DFT results

Cu2V (space group P6/mmm)
functional: LDA
volume per atom: 11 Å3/atom

half-Heusler GeHfPt (space group F-43m)
functional: r2SCAN
volume per atom: 19 Å3/atom

NiAs-type IrSn
functional: MS1
volume per atom: 19 Å3/atom
lab value: volume 19.05 Å³/atom (diffraction)

NbMoN (space group P4/nmm)
functional: r2SCAN+rVV10
volume per atom: 12 Å3/atom

PbCO2Cl (space group C2/m), -1% biaxial strain in the (010) plane
functional: vdW-DF-C09
volume per atom: 16 Å3/atom

Hf2N (space group P-3m1)
functional: r2SCAN+SOC
volume per atom: 15 Å3/atom

AlIn3PSb3 (space group Amm2)
functional: HSE12s
volume per atom: 31 Å3/atom

RbHS (space group Cmcm)
functional: r2SCAN
volume per atom: 26 Å3/atom